DFT results

r²SCAN gives Cd3SeTe2 (space group P3m1) (+2% uniaxial strain along [0001]) an a of 4.510 Å, a length of lattice vector c of 22.73 Å, a density of 5.568 g cm⁻³, an average nearest-neighbour interatomic distance of 2.757 Å, a shortest Te nearest-neighbour distance of 2.818 Å and a first-shell Te bond distance (max.) of 2.866 Å.

LDA predicts that TaVO5 (space group I4mm) (on the lattice of TaNbO5) has a calculated E$_{gap}$ of 0.00 eV.

PET-OMat-S (machine-learned potential) gives PdTi$_{2}$Si$_{3}$ (space group C222) (remark: without LO-TO splitting) a highest Γ-point phonon frequency of 391 cm⁻¹.

MS2 gives AlSc$_{2}$N$_{3}$ (space group Immm) (remark: doubtful) an average electron effective mass of 0.33 m_e.

PBE gives InNi$_{2}$Sc$_{2}$ (space group P4/mbm) a volume per atom of 17.3 A^3/atom.

MACE-MPA-0 (machine-learned potential) gives Al$_{10}$MoW (space group P312) a bulk modulus B of 146 GPa.

PBEsol predicts that ZnAgMn$_{6}$N$_{2}$ (space group P4/mmm) (+2.4% axial strain in the [100] direction) has a length of lattice vector c of 7.661 Å, a density of 7.990 g cm⁻³, an average nearest-neighbour interatomic distance of 2.043 Å, a shortest Mn nearest-neighbour distance of 1.873 Å, a first-shell Mn bond distance (max.) of 1.935 Å and an average Poisson strain of -0.647 %.

PBE gives β-trigermanium tetranitride (-0.8% axial strain in the [0001] direction) a static ε$_{r}$ of 10.3. Experiment gives Ge3N4 (amorphous) a static permittivity of 8 (film, vapor deposited, average over growth temperatures).

r²SCAN gives InBP2 (space group P-4m2) (+4.5% biaxial strain in the (001) plane) a volume per atom of 18.9 A^3/atom.

PBE predicts that CrBaSb$_{2}$ (space group I4/mmm) (uniaxial strain ∥ [100]: +2.4%, transverse dimensions constant) has a mean density of states in a window of roughly ±0.2 eV centred on E$_{F}$ of 0.788 states/eV per atom, a largest local magnetic moment (spin contribution) of 3.318 Bohr magnetons, a strain energy of 3.044 meV atom⁻¹ and a uniaxial normal stress (compression negative) of 1.397 GPa.

PBE predicts that GeSi2N4 (space group Pm) (at 5 GPa) has a lowest ω$_{opt}$(Γ) (< 0 if imaginary) of 128.3 cm⁻¹ and a ⟨ε$_{∞}$⟩ of 4.502.

HSE06@PBE gives CdMgSSe (space group Pmm2) (-1% axial strain in the [010] direction) a calculated lowest direct bandgap of 2.579 eV.

r2SCAN+rVV10 predicts that Pb3TiZr2O9 (space group Cmmm) (at 12 GPa) has a calculated lowest direct bandgap of 2.959 eV.

r2SCAN+rVV10 predicts that GaP$_{2}$N$_{3}$ (space group Cmcm) has a calculated E$_{gap}$ of 0.00 eV.

PBE predicts that NiPd (space group P$\bar{6}$m2) (+1.5% biaxial strain parallel to (10$\bar{1}$0)) has a length of lattice vector c of 4.293 Å, a density of 10.08 g cm⁻³, an average nearest-neighbour interatomic distance of 2.651 Å, a shortest Ni nearest-neighbour distance of 2.651 Å, a first-shell Ni bond distance (max.) of 2.746 Å and an out-of-plane strain ε$_{⊥}$ for the (10$\bar{1}$0) orientation of -1.571 %.

PBE gives Zr$_{6}$CN$_{3}$ (space group R3) an a of 5.680 Å, a length of lattice vector c of 15.83 Å, a density of 6.772 g cm⁻³, an average nearest-neighbour interatomic distance of 2.275 Å, a shortest Zr nearest-neighbour distance of 2.270 Å and a first-shell Zr bond distance (max.) of 2.330 Å.

PBE predicts that SiGe9 (space group Imm2) has a formation enthalpy of 0.01 eV/atom.

PBEsol predicts that cotunnite-type plumbous bromide has a volume per atom of 29.7 A^3/atom. Experiment gives PbBr2 (Pnma) a volume of 30.32 Å³/atom (diffraction).

GFN1-xTB (tight binding) predicts that SiSn (space group P$\bar{3}$m1) has a G$_{Hill}$ of 15.95 GPa, an E$_{Hill}$ of 43.71 GPa, a C$_{11}$ of 74.36 GPa, a C$_{12}$ of 40.25 GPa, a C$_{13}$ of 41.96 GPa and a C$_{33}$ of 119.1 GPa.

PBEsol gives bismuth orthoarsenate (space group I$\bar{4}$) a volume per atom of 23.7 A^3/atom. Measurements on BiAsO4 (P21/c) find a volume of 13.35 Å³/atom (diffraction).

PBEsol predicts that V$_{3}$NbSi$_{3}$Ge (space group Pm) has a mean density of states in a window of roughly ±0.2 eV centred on E$_{F}$ of 0.556 states/eV per atom.

LDA predicts that hexagonal tungsten monocarbide (space group P$\bar{6}$m2) has a bulk modulus B of 423 GPa. As measured, it has a bulk modulus of 383.8 GPa (polycrystal, ultrasonic velocities to 14 GPa).

PBE predicts that a freestanding sheet of ferrous chromate (in-plane uniaxial ε = +3%, ⊥ shortest lattice translation) has a magnetization M of 0.68 μ_B/atom.

Stillinger-Weber (force field) gives HgCd$_{4}$Te$_{5}$ (space group Cm) (remark: without LO-TO splitting) a highest Γ-point phonon frequency of 201 cm⁻¹.

PBE0+D3(BJ)-ATM predicts that hafnium(IV) silicate (space group P6$_{3}$mc) has a calculated E$_{gap}$ of 7.06 eV. Measurements on HfSiO4 (amorphous) find a band gap of 6.0 eV.

PBE gives SnPbSSe (space group Pmm2) (strained +3.6% in shear between [100] and [010]) a calculated E$_{gap}$ of 0.00 eV.

GW (G0W0 from PBE) predicts that GaSBr (space group Pmmn) (-3.6% axial strain in the [010] direction) has a calculated E$_{gap}$ of 2.24 eV.

r²SCAN gives a freestanding sheet of CdSnO$_{2}$ (remark: doubtful) an ionization potential of 3.56 eV.

PBEsol predicts that MAX-phase GaMo$_{2}$C (-1.2% biaxial strain parallel to (0001)) has a mean density of states in a window of roughly ±0.2 eV centred on E$_{F}$ of 0.551 states/eV per atom and an average in-plane stress (σ$_{xx}$ + σ$_{yy}$)/2 (tensile > 0) of -2.471 GPa.

LDA predicts that MoNbO$_{5}$ (space group Amm2) has a calculated E$_{gap}$ of 0.00 eV.

PBE gives ScMn5Sn2C2 (space group I4/mmm) (-1.5% biaxial strain in the (110) plane) an a of 5.770 Å, a length of lattice vector c of 8.446 Å, a density of 6.867 g cm⁻³, an average nearest-neighbour interatomic distance of 2.218 Å, a shortest Mn nearest-neighbour distance of 2.008 Å and a first-shell Mn bond distance (max.) of 2.076 Å.

PBE gives triiron tetraselenide (space group C2/m) (ferromagnetic order) (remark: doubtful: it includes the strain energy of another functional's geometry) a formation enthalpy of -0.20 eV/atom. Experiment gives Fe3Se4 (C2/m) a formation enthalpy of -235 kJ/mol (powder, 298.15 K, assessed thermochemical data).